Task: estimate the PBE0 result for wurtzite AlSb.
Answer: computed bandgap energy 2.22 eV
Measurements on AlSb (F-43m) find a band gap of 1.6 eV.

Task: estimate the PBE0@PBE result for BN [P-6m2].
Answer: computed bandgap energy 6.42 eV
As measured, BN (P-6m2) has an optical gap of 6.04 eV (deep-UV cryogenic micro-photoluminescence of the exciton).

Q: What does r2SCAN+D3(BJ) give for Sb2Te3 [R-3m, No. 166] (ε_biax = +1% in the (0001) plane, all other strains zero) (remark: doubtful: so small a gap may close between the k-points)?
A: The computed bandgap energy is 0.04 eV.
In the lab, unstrained Sb2Te3 (tetradymite, R-3m) shows a band gap of 0.3 eV (298 K).

Q: What does HSEsol give for ScIn2GaO6 [P-6m2]?
A: The computed bandgap energy is 3.13 eV.